LiCa$_{2}$AgCl$_{6}$ in R3, rhombohedral, -1% (0001) biaxial strain by r2SCAN → volume 24.3 Å³ per atom
monoclinic Nb$_{6}$C$_{5}$ in C2/m, monoclinic by HISS+SOC → volume 11.9 Å³ per atom; vs experimental value: volume = 12.00 Å³/atom (diffraction)